hexagonal SnSiC₂ in P6₃mc
functional: HSE06@PBE
calculated max. energy gap near EF: 2.442 eV
calculated electronic gap between occupied and empty levels: 2.442 eV

rock salt calcium monotelluride, neutral Cu interstitial defect, supercell of 32 atoms
functional: HSEsol
calculated max. energy gap near EF: 1.760 eV
calculated electronic gap between occupied and empty levels: 0.000 eV
highest spin moment of any atom: 0.036 Bohr magnetons
lab value: undoped CaTe (Fm-3m): optical gap = 4.1 eV